Calculated properties

Compound & Space group & Case & Method & Remark & Result & experiment \\
\hline
trigonal TaMo₂ & P3̄m1, #164 & spin-orbit: if heavy & Ziman's formula (on r2SCAN's electron-phonon coupling, with PBEsol's spin-orbit correction) & - & temperature coefficient of the phonon-limited resistivity at room temperature (r2SCAN, with any spin-orbit correction) 0.378 % per K & - \\
chalcopyrite zinc tin arsenide & - & - & HSE & - & atomic volume 26 Å³/atom & volume 25.04 Å³/atom (diffraction) \\
NH4In4IBr4 & P-4 & - & r2SCAN+rVV10 & - & modulus of elasticity in shear 8.3 GPa; elastic modulus 21.5 GPa & - \\
orthorhombic Li₂CuVS₄ & P222, #16 & - & r²SCAN & - & lattice contribution to the thermal conductivity along a at room temperature (Boltzmann transport, r2SCAN functional) 2.11 W/m·K; lattice contribution to the thermal conductivity along b at room temperature (Boltzmann transport, r2SCAN meta-GGA) 1.99 W/m·K; lattice contribution to the c-axis thermal conductivity at room temperature from Boltzmann transport theory at the r2SCAN level 9.48 W/m·K; mean free path above which phonons carry half of the heat at room temperature (Boltzmann transport, r²SCAN) 35.5 nm; isotope-pure κph at room temperature, averaged over directions (BTE, r2SCAN) 4.56 W/m·K; Γ_4ph/Γ_total of heat-carrying phonons at room temperature (r2SCAN, BTE) 25.5 % & - \\
triclinic MgCd₅Si₆P₁₂ & P1, #1 & - & HSEsol & - & heat of formation -0.3 eV per atom & - \\
tetragonal Y₁₀AuP₅S₄ & P4/mmm, #123 & (1 1 0) face & r²SCAN & - & surface energy γ 0.8 J/m^2 & - \\
tetragonal Ag₂MgGeTe₄ & I4̄2m, #121 & temperature: 900, bands: hse06 & Boltzmann transport at a constant relaxation time (r2SCAN's bands fitted to HSE06's, with spin-orbit coupling) & - & undoped Seebeck coefficient at 900 K -139 μV/K & - \\
orthorhombic NdWN₃ & Pna2₁, #33 & (1 0 0) face & r²SCAN & 4f levels left out & ionization potential 5.3 eV & - \\
rhombohedral Ti₂AlC & R3̄m, #166 & - & r²SCAN & - & heat of formation -0.7 eV per atom & - \\
monoclinic In₃S₄ & P2₁/m, #11 & non-spin-polarized & r²SCAN & - & atomic volume 23 Å³/atom & In3S4 (Fd-3m): volume 22.02 Å³/atom (diffraction) \\
GaSnBi & R3m & - & r2SCAN+rVV10 & - & bulk modulus B0 56 GPa & - \\
tetragonal Cu₂ZnTiTe₄ & P4̄2m, #111 & temperature: 600, bands: hse06, carriers: holes, doping: 19 & r2SCAN's bands fitted to HSE06's (with spin-orbit coupling) & - & HSE06+SOC band gap of the bands used 1.86 eV & - \\
cubic Ca₃PbTe₄ & Pm3̄m, #221 & (2 1 0) face & r2SCAN+rVV10 & - & surface energy γ 0.6 J/m^2 & - \\
tetragonal CuZnGePN₄ & I4̄, #82 & - & HSE & - & heat of formation -0.3 eV per atom & - \\
triclinic Sr₁₆Cu₈O₂₃ & P1̄, #2 & - & r2SCAN+U & - & maximum local magnetic moment 0.54 Bohr magnetons; μ0M 0.00 T; energy gain of the FM state over the most stable alternative spin configuration -132 meV per magnetic atom & - \\
orthorhombic CsTi₄Ge₂Si₂Te₄ & Cmmm, #65 & - & r²SCAN & - & atomic volume 25 Å³/atom & - \\
cubic Cu₆HfO₈ & Fm3̄m, #225 & temperature: 300, grain: 50 & Boltzmann equation in PET-OMat, on a structure that the potential relaxed and DFT didn't & - & mean LTC in 50 nm grains at room temperature from Boltzmann transport calculations using a machine-learned force field 3.91 W/m·K & - \\
rhombohedral BiGaO₃ & R3c, #161 & - & HSE & - & low-frequency dielectric constant 32 & - \\
Ti4VB4C3 & P-3m1 & - & r²SCAN & - & lowest principal value of ρe-ph at room temperature from the r2SCAN functional 15.74 uOhm cm; resistivity anisotropy ρ_max/ρ_min (r2SCAN) 1.58; phonon-limited resistivity at 77 K from the Ziman formula (r2SCAN) 1.03 uOhm cm; temperature coefficient of the phonon-limited resistivity at room temperature in r2SCAN 0.493 % per K; τ_Drude (300 K, r2SCAN) 12.5 fs; unscreened plasma frequency ωp from the r²SCAN functional 4.34 eV & - \\
trigonal BiMgCdAlTe₂ & P3m1, #156 & - & G0W0 from r2SCAN (with r2SCAN's spin-orbit coupling added) & - & computed minimum direct band gap (G0W0+SOC) 0.74 eV; computed ΔEg (direct minus fundamental, SOC-corrected G0W0) 0.00 eV & - \\
rutile stannic oxide & P4₂/mnm, #136 & temperature: 300 & Boltzmann equation in r2SCAN & - & BTE-calculated mean phonon thermal conductivity κph at room temperature using the r²SCAN functional 46.08 W/m·K; lattice thermal conductivity along the least conductive direction at room temperature (r2SCAN) 39.2 W/m·K; κL anisotropy (max/min) at room temperature from the r²SCAN phonon BTE 1.53; mean fractional phonon linewidth at room temperature from r²SCAN Boltzmann transport calculations 0.67 %; coherence fraction κC/(κP + κC) at room temperature from r2SCAN BTE calculations 0.33 % & thermal conductivity 30.3 W/(m K) (ceramic, 311 K, 98% SnO2, bulk density 6.62 g/cm3) \\
rhombohedral SrZnSbH & R3̄m, #166 & - & r²SCAN & - & ρ_calc 4.85 g cm⁻³; decomposition energy (negative if stable) 159 meV atom⁻¹; cohesive energy of the solid 2.63 eV per atom & - \\
L12 MnNi3 & Pm-3m & - & r²SCAN & - & heat of formation -0.2 eV per atom & - \\
La9Al5S21 & R3 & - & r²SCAN & - & modulus of elasticity in shear 29 GPa; elastic modulus 75 GPa & - \\
hexagonal CdI & P6₃/mmc, #194 & - & r2SCAN+rVV10 & - & net spin moment 0.0 Bohr magnetons per atom & - \\
Hf5N4 & P-3m1 & - & r²SCAN & - & modulus of elasticity in shear 151 GPa; elastic modulus 376 GPa & - \\
cubic CoScTe & F4̄3m, #216 & - & r²SCAN & - & heat of formation -0.8 eV per atom & - \\
hexagonal LiSc₂O₃ & P6₃/mmc, #194 & - & r²SCAN & - & bulk modulus B0 115 GPa & - \\
orthorhombic Y₂SnSiTe₆ & Cmc2₁, #36 & - & r2SCAN+rVV10 & - & ρ_calc 5.20 g cm⁻³; decomposition energy (negative if stable) 51 meV atom⁻¹; cohesive energy of the solid 4.07 eV per atom & - \\
Tl3BiO3 & R3m & - & rev-vdW-DF2 & - & ρ_calc 9.86 g cm⁻³ & - \\
hexagonal Li₂Zr₃N₄ & P6₃/mmc, #194 & - & r²SCAN & - & ρ_calc 5.78 g cm⁻³; decomposition energy (negative if stable) -7 meV atom⁻¹; cohesive energy of the solid 5.98 eV per atom; N(EF) 0.06 per eV per atom & - \\
tetragonal GeSi₃S₈ & P4̄, #81 & - & r2SCAN+rVV10, quasi-harmonic to first order & - & αV/3 at room temperature (r2SCAN) 9.9 ppm/K; average linear thermal expansion coefficient from 300 to 1000 K calculated with r2SCAN 10.8 ppm/K; Grüneisen γ (300 K, r²SCAN) 0.55; αV BT (300 K, r²SCAN) 0.85 MPa/K & - \\